DFT results

[PBEsol] O6PbSnSr2 (P4/mmm, no. 123): formation energy = -1.99 eV per atom
[PBEsol] Ge3Si5 (Pmm2): lattice constant a = 3.911 Å, lattice constant b = 7.818 Å, lattice constant c = 5.522 Å, density = 3.524 g/cm³, mean distance to the nearest neighbour = 2.380 Å, shortest distance from Ge to its first shell of neighbours = 2.399 Å
[LDA] Fe2MnNi5 (C222, no. 21), biaxially strained by +1% in the (001) plane: magnetic moment = 1.39 μB per atom
[PBE] ordered HgS0.75Te0.25 (I-42m, no. 121), +2.4% biaxial strain in (001), no Poisson relaxation: computed band gap = 0.00 eV
[PBEsol] Si4TaTi2Zr (Pmmm, no. 47), biaxially strained by -2.4% in the (100) plane: volume = 15.0 Å³ per atom
[PBE] C2Ni3Ru3Sc2 (P-4m2, no. 115), biaxially strained by +2% in the (001) plane: strain normal to the (001) plane = -1.486 %
[optB88-vdW] Ge2O8SiZr (Imm2, no. 44), at 4 GPa: computed smallest direct gap = 2.146 eV
[optB86b-vdW] Ba3MgNb2O9 (P-3m1), at 10 GPa: volume = 12.8 Å³ per atom; vs lab value: Ba3MgNb2O9 (P-3m1) at ambient pressure: volume = 13.64 Å³/atom (diffraction)
[PET-OMAD-S (machine-learned potential)] Ge2N4Sn (Imma, no. 74): formation energy = 0.00 eV per atom
[PET-MAD-S 1.6 (machine-learned potential)] CsF2IPb (Pmmm, no. 47): bulk modulus = 26 GPa
[PET-OMAD-S (machine-learned potential)] C2TaV (P-6m2, no. 187), at 3 GPa: volume = 9.7 Å³ per atom
[PBEsol] Al2As7B3Ga2 (I-4m2, no. 119), at 2.5 GPa: computed band gap = 0.51 eV